Calculated properties

Experimentally, unstrained Cu4 Nb5 Si4 (I4/m) has a = 10.191, c = 3.6 Å (diffraction).
Task: estimate the PBE result for Cu4 Nb5 Si4 (No. 87) (+0.5% biaxial strain in the (001) plane).
Answer: unit-cell parameter a 10.29 angstrom, c 3.596 angstrom, volumetric mass density 7.255 g/cc, avg. NN distance r_NN 2.450 angstrom, shortest Si nearest-neighbour distance 2.345 angstrom and first-shell Si bond distance (max.) 2.804 angstrom

Task: estimate the LDA result for Ga1 Sb1.
Answer: cell volume per atom 27.8 Å^3/atom

Q: What does r2SCAN give for GeSi5N8 (I-4) (+1% biaxial strain in the (110) plane) (remark: doubtful)?
A: The reciprocal of the direction-averaged inverse hole effective mass is 1.367 mₑ.

Task: estimate the MACE-MPA-0 (machine-learned potential) result for Al1 O3 Sc1 (No. 15).
Answer: energy difference ΔE with respect to the R-3c phase -0.15 meV/atom

Task: estimate the AM05 result for Ba3 Ca1 O9 Ta2 (No. 194).
Answer: calculated bandgap energy 3.56 eV

Experimentally, TaC (Fm-3m) has a shear modulus of 220 GPa (B1, 300 K), a Young's modulus of 560 GPa, a C11 of 550 GPa (B1, single crystal, neutron data), a C12 of 150 GPa (B1, single crystal, neutron data) and a C44 of 190 GPa (B1, single crystal, neutron data).
Q: What does PET-OMAD-S (machine-learned potential) give for rock-salt TaC (Fm-3m)?
A: The G_VRH is 156.3 GPa, the VRH Young's modulus is 400.9 GPa, the C11 is 663.2 GPa, the C12 is 129.3 GPa and the C44 is 107.5 GPa.

Q: What does PBEsol give for CsAgMoS4 (F-43m)?
A: The lowest optical phonon frequency at Γ (imaginary shown as negative) is -77.26 cm⁻¹.

Task: estimate the PBE result for Ga1 In1 P2 (No. 156) (+1.5% biaxial strain in the (0001) plane).
Answer: reciprocal of the direction-averaged inverse hole effective mass 0.157 mₑ, energy difference ΔE with respect to the unstrained lattice 4.534 meV/atom and mean in-plane normal stress in the tension-positive convention 2.079 GPa